DFT results

Calculations on Y₃ScAl₄ (Im3̄m, no. 229) with DFT-PBEsol yield a density of electronic states g(E) within roughly 0.2 eV on either side of the Fermi level of 0.379 states/eV per atom.
Calculations on InCrFCl₂ (P4/mmm, no. 123) (UUD spin structure) with DFT (LDA) yield a theoretical VBM–CBM gap of 0.0 eV.
Calculations on SrMgLiSi2 (P42/mmc) with DFT-PBEsol yield a heat of formation of -0.4 eV/atom.
When unstrained Ru (P63/mmc) is measured, the volume is 13.55 Å³/atom (diffraction). With DFT-PBEsol, we obtain for Ru (uniaxial strain ∥ [112̄0]: +1.5%) a V/N of 13 Å3/atom.
With DFT-r2SCAN, we obtain for SrLa₂Ag₃Au₃ (P6̄2m, no. 189) a heat of formation of -0.6 eV/atom.
With M06-SX, we obtain for Rb₂CsNbO₄ (I4̄2m, no. 121) (strained +1.5% in shear between [001] and [100]) a theoretical VBM–CBM gap of 5.0 eV.
Calculations on Nb₃VAu₂ (P1̄, no. 2) with DFT-r2SCAN yield a theoretical density of 11.86 g/cm3, an average nearest-neighbor distance of 2.728 Å, an a of 5.518 Å, a b-axis length of 5.522 Å and a unit-cell edge length c of 7.115 Å.
Calculations on PbB₂Te₄ (I422, no. 97) with DFT-PBEsol yield a heat of formation of 0.1 eV/atom.
Experiment gives unstrained ScKS2O8 (phase not stated) a refractive index of 1.528 (single crystal, at 589 nm, in the basal plane, crystals regarded as uniaxial positive). With DFT-HSE06, we obtain for ScKS2O8 (C2/m) (on the lattice of ScAgS2O8) an onset energy of strong light absorption (abs. coeff. 10/μm) of 6.755 eV, a power reflection coefficient at 589 nm of 5.415 %, an optical constant n at 589 nm of 1.607, an absorption index k at 589 nm of 0.000, an optical constant n at 193 nm of 1.931 and an absorption index k at 193 nm of 0.011.
Calculations on ScPdSn (P-62m) (-2% uniaxial strain along [0001]) with PET-OMat-S (machine-learned potential) yield a V/N of 20 Å3/atom.
With GAM, we obtain for Sr6CTeCl6 (P4/mmm) a V/N of 33 Å3/atom.
Calculations on SnGe₄S₃Te₂ (R3m, no. 160) (under biaxial strain of +2.4% in the (0001) plane) with PET-OMAD-S (machine-learned potential) yield a strain-induced change in total energy of 6.053 meV per atom and a direction-averaged in-plane stress σ_ip (positive for tension) of 1.673 GPa.
Calculations on Ga₆TeSe₂S₃ (P3m1, no. 156) (uniaxial strain ∥ [11̄00]: +0.5%) with BEEF-vdW yield a V/N of 27 Å3/atom.
Calculations on BaBi2HfO6 (R3) with MACE-MPA-0 (machine-learned potential) yield a heat of formation of -2.3 eV/atom.
With rMS-RPBEl, we obtain for YC (Cmcm, no. 63) (in the unit cell of YB) a density of electronic states g(E) within roughly 0.2 eV on either side of the Fermi level of 0.522 states/eV per atom and a mean magnitude of the group velocity on the Fermi surface of 4.517 10⁵ m/s.
With DFT-PBEsol, we obtain for SbNO (I2₁2₁2₁, no. 24) a V/N of 20 Å3/atom.
Calculations on InGaSe2 (Fd-3m) with DFT-r2SCAN yield a theoretical density of 6.080 g/cm3, an average nearest-neighbor distance of 2.845 Å and an a of 11.44 Å.
With PET-OMat-S (machine-learned potential), we obtain for Fe₃Sn (P6₃/mmc, no. 194) (uniaxial strain ∥ [11̄00]: -0.5%) a strain-induced change in total energy of 0.165 meV per atom and a σ (uniaxial, tension positive) of -0.748 GPa.
Calculations on CuAuInSn₂ (P3m1, no. 156) with HISS yield a V/N of 23 Å3/atom.
Calculations on Ge₃SnSeTe₃ (R3m, no. 160) with optB88-vdW (remark: doubtful: it includes the strain energy of another functional's geometry) yield a heat of formation of -0.2 eV/atom.
With DFT-r2SCAN, we obtain for rock-salt YSe (Fm-3m) (at 3 GPa) a density of electronic states g(E) within roughly 0.2 eV on either side of the Fermi level of 0.471 states/eV per atom and a mean magnitude of the group velocity on the Fermi surface of 8.874 10⁵ m/s.
Calculations on BaSiO3 (R-3m) (+1.5% biaxial strain in the (0001) plane, other dimensions held) with DFT-HSE06 yield an electron band mass of 0.39 m_0.
Calculations on C14 ZrMn2 (P63/mmc) (no spin) with DFT-PBEsol yield a V/N of 14 Å3/atom.
With DFT (LDA), we obtain for Ca₇Bi₃O₂ (I4/mmm, no. 139) a V/N of 23 Å3/atom.
With B1WC, we obtain for Sr₂CN₂H₂ (P3̄m1, no. 164) a theoretical minimum direct energy gap of 4.714 eV.
Calculations on CdHg4Se5 (I-4) with Stillinger-Weber (force field) yield a softest optical mode frequency at q = 0 (negative if unstable) of 62.88 cm-1.
Calculations on Mg₂Zn₆SeSTe₆ (Cm, no. 8) with SevenNet-l3i5 (machine-learned potential) yield a heat of formation of -0.7 eV/atom.
Calculations on CoNi₂Ga (P4/mmm, no. 123) with PBEsol+DMFT yield a largest lasting magnetic moment of any d shell in the paramagnetic regime of 1.164 μB, a largest instantaneous d-shell magnetic moment of 1.666 μB and a quasi-particle mass in units of the bare band mass of 3.043.
Calculations on Co₆Al₅Ga₃ (Pm, no. 6) (Pm site ordering, fraction of unlike pairs = 42%) with DFT-HSE06 (remark: doubtful: it includes the strain energy of another functional's geometry) yield a heat of formation of -0.2 eV/atom.
With rev-vdW-DF2, we obtain for Ge2Bi2S5 (P-3m1) an onset energy of strong light absorption (abs. coeff. 10/μm) of 1.435 eV, a power reflection coefficient at 589 nm of 55.12 %, an optical constant n at 589 nm of 5.925, an absorption index k at 589 nm of 2.201, an optical constant n at 193 nm of 0.863 and an absorption index k at 193 nm of 1.531.
With HSE06+D3, we obtain for C₈H₈OSe₂ (P1̄, no. 2) (at 2 GPa) a theoretical minimum direct energy gap of 2.615 eV.
Calculations on WSSe (P6̄m2, no. 187) with DFT (LDA) yield an electron band mass of 0.41 m_0.